{"formula": "MgHg2ZnS4", "sg": "P3m1, #156", "xc": "HSE", "calculated width of the largest electronic gap close to EF [eV]": 1.366, "calculated E_gap (HOMO-LUMO) [eV]": 1.366}
{"formula": "orthorhombic CuGeO3", "case": "Pd at the Ge position, 25% Pd substitution", "xc": "ωB97X", "remark": "not the ground state; doubtful: the moment doesn't fit the electron count, so bands are partly filled on this k-mesh", "calculated width of the largest electronic gap close to EF [eV]": 1.498, "calculated E_gap (HOMO-LUMO) [eV]": 0.000, "M_tot per cell [μ_B]": 1, "maximum site-projected spin moment [μ_B]": 0.766, "expt.": "undoped CuGeO3 (orthorhombic chain germanate, Pmma): band gap = 3.5 eV (optical absorption)"}
{"formula": "MgCdO2", "sg": "I-42d", "xc": "DD-r2SCANH", "calculated width of the largest electronic gap close to EF [eV]": 3.722, "calculated E_gap (HOMO-LUMO) [eV]": 3.722}
{"formula": "Ga2B5N6As", "sg": "Cm", "case": "neutral N vacancy (site 4 of 6), 42-atom cell", "xc": "HSE", "calculated width of the largest electronic gap close to EF [eV]": 1.673, "calculated E_gap (HOMO-LUMO) [eV]": 0.000}
{"formula": "BaMg2S3", "sg": "Immm", "case": "neutral Mg vacancy, 30-atom cell", "xc": "B3LYP", "remark": "doubtful: the moment doesn't fit the electron count, so bands are partly filled on this k-mesh", "calculated width of the largest electronic gap close to EF [eV]": 2.547, "calculated E_gap (HOMO-LUMO) [eV]": 0.000, "M_tot per cell [μ_B]": 1.75, "maximum site-projected spin moment [μ_B]": 0.385}
{"formula": "MgZn7SSe7", "sg": "Cm, #8", "xc": "HSE", "calculated width of the largest electronic gap close to EF [eV]": 2.562, "calculated E_gap (HOMO-LUMO) [eV]": 2.562}
{"formula": "ThSe2Cl2", "sg": "C2/m", "xc": "HSE06+D3(BJ)", "calculated width of the largest electronic gap close to EF [eV]": 1.845, "calculated E_gap (HOMO-LUMO) [eV]": 1.845}
{"formula": "B5N3P2", "sg": "R3m", "xc": "evGW0@r2SCAN", "calculated width of the largest electronic gap close to EF [eV]": 0.883, "calculated E_gap (HOMO-LUMO) [eV]": 0.883}
{"formula": "OsRuP4", "sg": "P2/m, #10", "xc": "DD-RSH-CAM", "calculated width of the largest electronic gap close to EF [eV]": 1.050, "calculated E_gap (HOMO-LUMO) [eV]": 1.050}
{"formula": "Sc3In2GaN6", "sg": "P-3m1, #164", "xc": "evGW0@PBEsol", "calculated width of the largest electronic gap close to EF [eV]": 1.565, "calculated E_gap (HOMO-LUMO) [eV]": 1.565}
{"formula": "Ge", "sg": "P43212", "case": "Bi substituting for Ge (site 1 of 2), 1 in 48", "xc": "r²SCAN", "calculated width of the largest electronic gap close to EF [eV]": 0.587, "calculated E_gap (HOMO-LUMO) [eV]": 0.000}
{"formula": "Fr2LiAlF6", "sg": "P-3m1, #164", "xc": "r²SCAN", "calculated width of the largest electronic gap close to EF [eV]": 7.444, "calculated E_gap (HOMO-LUMO) [eV]": 7.444}